First-principles data

Calculations on a (101̄0) slab of Be₃N₂ (P6₃/mmc) (9.8 Å thin film) with BLYP yield a calculated direct gap E_g,dir of 2.972 eV. Measurements on Be3N2 (Ia-3) find a band gap of 3.8 eV (film, ellipsometry).